Calculated properties

| Formula | Space group | System | Functional | Remark | Result | experiment |
|---|---|---|---|---|---|---|
| Mg₅SrO₆ | C2/m, no. 12 | - | r²SCAN | - | ρ 3.94 g cm⁻³; energy above the lowest-energy combination of other phases 160 meV atom⁻¹; cohesion energy 5.10 eV per atom | - |
| rocksalt terbium antimonide | - | - | r²SCAN | - | mean atomic volume 30.0 Å3/atom | volume 29.36 Å³/atom (diffraction) |
| InZnAgSe₃ | C222₁, no. 20 | - | r2SCAN+rVV10 | - | theoretical direct band gap 0.65 eV | - |
| CuGeAsS | P3m1, no. 156 | - | r2SCAN+rVV10 | - | formation energy from the elements -0.25 eV per atom | - |
| wakefieldite (yttrium orthovanadate) | - | - | r2SCAN, on the structure from r2SCANh | - | optical relative permittivity at the r²SCAN level 3.95 | - |
| orthorhombic chromium vanadate | - | temperature: 300 | Boltzmann equation in PET-OMat, on a structure that the potential relaxed and DFT didn't | without scattering by spins | bb component of the lattice thermal conductivity tensor at 300 K (BTE with MLIP force constants) 20.38 W m-1 K-1; MLIP-based BTE lattice thermal conductivity along c at 300 K 22.67 W m-1 K-1 | - |
| CdZn4O5 | I-4m2 | - | r²SCAN | - | mean atomic volume 12.6 Å3/atom | - |
| Ag₃TeSe₄ | Cmmm, no. 65 | - | r2SCAN+rVV10, for the best-conducting or the mean polarisation | above a zero of ε1 at 0.91 eV that is too damped to count | energy of the first plasmon for the polarisation of highest conductivity or averaged over polarisations 16.25 eV | - |
| Zr₂SrRaO₆ (110) surface | P4/mmm, no. 123 | - | r²SCAN | - | specific surface energy 1.29 J/m2 | - |
| CuZn2AlSe4 | I-42m | - | r²SCAN | - | formation energy from the elements -0.80 eV per atom | - |
| antifluorite rubidium monoxide | Fm3̄m, no. 225 | - | HSE06 | - | theoretical electronic band gap 2.69 eV | - |
| AgLi₂PS₄ | Pmn2₁, no. 31 | - | r²SCAN | - | shear modulus of elasticity 15 GPa; E 41 GPa | - |
| MnAu | P4/mmm | (110) surface | r²SCAN | - | specific surface energy 1.17 J/m2 | - |
| ordered Ga₀.₇₅Al₀.₂₅P | P4̄3m, no. 215 | - | r2SCAN+rVV10 | - | mean atomic volume 20.2 Å3/atom | - |
| Fe₂HoGe₂ | I4/mmm, no. 139 | - | r²SCAN | 4f moments left out | net magnetization 1.05 μ_B/atom | saturation moment per atom 1.94 μB (along c, 2 K, SQUID magnetisation at 55 kOe) |
| ordered Mg₀.₇₅Zn₀.₂₅Te | I4̄2m, no. 121 | temperature: 600, bands: hse06, carriers: electrons, doping: 19 | perturbation theory (r2SCAN) | - | optical dielectric constant (AMSET input) 5.5 | - |